Calculated properties

Formula & Space group & System & Theory & Result & observed \\
\hline
zinc blende SiGe & F4̄3m, #216 & under an applied pressure of 0.5 GPa & optB86b-vdW & directionally averaged hole effective mass (harmonic mean) 0.145 m₀ & - \\
3C-silicon carbide & F4̄3m, #216 & uniaxial strain ∥ [110]: +2% & DFT (LDA) & mean atomic volume 10 Å3/atom & unstrained SiC (F-43m): volume 10.35 Å³/atom (diffraction) \\